First-principles data

YAlO₃ in Pnma, no. 62, temperature: 600 by r²SCAN → κL along c at 600 K (r2SCAN-BTE) 6.15 W/(m·K)
La₅IrSe₄ in I4/mmm, no. 139 by r2SCAN, for the best-conducting or the mean polarisation (remark: above a zero of ε1 at 1.71 eV that is too damped to count) → energy of the first plasmon for the polarisation of highest conductivity or averaged over polarisations 11.49 eV
Mg5Te4S in I-4m2 by r²SCAN → r2SCAN-calculated ε_inf 4.83
Ba₂Mo₃O₁₀ in C2/m, no. 12 by HSE06, on the structure from r2SCAN+U → electronic dielectric constant 5.68
Cu2HgSiSe3S in Cm by r²SCAN → calculated VBM–CBM gap 0.37 eV
Cs₂Th₂S₅ in Cmce, no. 64 by r2SCAN+rVV10 with the gap of HSE06, with independent particles → imaginary part of the film's refractive index at 193 nm 1.34, index of refraction of the film at 193 nm 2.27
Na₅AlO₄ in Pbca, no. 61 by r2SCAN0 → static εr 7.7
Cu2InAlSe3S in P1 by an optimally tuned hybrid (PBE-based, with a spin-orbit correction) → calculated energy difference ΔEg between the smallest direct and fundamental band gaps using the optimally tuned (OT) hybrid 0.00 eV
Sn₂O₃ in R-3, no. 148, temperature: 300, carriers: holes, doping: 19 by AMSET in r2SCAN with spin-orbit coupling → AMSET hole drift mobility at T = 300 K 40 cm²/(V s), thermoelectric power from AMSET for 10¹⁹ holes/cm³ at 300 K 240 uV/K, AMSET-calculated p-type power factor maximized over carrier concentration at 300 K 4.6 μW/(cm K²)
RbIn₃S₅ in P2/m, no. 10, wavelength: 355, thickness: 2000, diameter: 50, bias: 3, gap: HSE06, bands: hse06 by HSE06, with r2SCAN's spin-orbit correction → calculated energy gap of the photodiode's absorbing layer 2.11 eV
Th₄ZnGa₃ in Amm2, no. 38 by r²SCAN (remark: the magnetic order is undecided) → magnetization M 0.00 μ_B/atom
BiS2 in C2/m by HSE → calculated VBM–CBM gap 1.71 eV [measured: band gap 1.1 eV (monoclinic high-pressure phase, powder, UV-Vis-NIR spectroscopy)]